First-principles data

r2SCAN gives Sc4InAl2N7 (R-3m) a cell parameter a of 3.124 Å, a lattice parameter c of 53.34 Å, a crystal density of 4.936 g cm⁻³, an average nearest-neighbor distance ⟨dNN⟩ of 2.191 Å, a distance from aluminum to the closest atom in its first coordination shell of 2.121 Å and a maximum first-shell bond length around aluminum of 2.141 Å.
HSE06 predicts that Ge4SnSTe4 (R-3m, No. 166) has a computed band gap of 0.22 eV.
PBEsol gives Al5N2PAs2 (R3m) (R3m order with 30% unlike pairs) an atomic volume of 16.9 Å³ per atom.
r2SCAN predicts that SrZnYTaO6 (F-43m, No. 216) (remark: doubtful) has an orientationally averaged effective hole mass (harmonic average) of 0.705 m_0.
PBEsol predicts that TaPd9Ga2 (P4/mmm, No. 123) has a DOS within ~0.4 eV of EF of 0.473 states/eV per atom.
When C6H4F8N2O6 (P-1) at ambient pressure is measured, the volume is 11.69 Å³/atom (293 K, diffraction). PET-OMat-S+D3(BJ) (machine-learned potential) predicts that C6H4F8N2O6 (P-1, No. 2) (at 2 GPa) has an atomic volume of 9.9 Å³ per atom.
PBEsol predicts that Co3Ru2 (P4/mmm) has a polycrystalline shear wave velocity of 3.859 km s⁻¹ and a Debye characteristic temperature from elastic data of 565.5 K.
N12-SX gives MgHg5S2Te4 (P3m1) (+2.4% biaxial strain in the (0001) plane) a computed band gap of 0.00 eV.
Measurements on InAs (F-43m) find a formation enthalpy of -58.6 kJ/mol (298 K). r2SCAN predicts that wurtzite indium arsenide has a ΔEf of -0.39 eV/atom.
BLYP gives Ba2Ir3Pt (C2/c) (remark: doubtful: it includes the strain energy of another functional's geometry) a ΔEf of -0.35 eV/atom.
SG4 predicts that HgPbMg2Te4 (C2/m, No. 12) has an atomic volume of 27.8 Å³ per atom.
r2SCAN gives TiNb2Mn3 (P4/mmm, No. 123) (+1.2% uniaxial strain along [001]) a net spin moment of 0.08 Bohr magnetons per atom.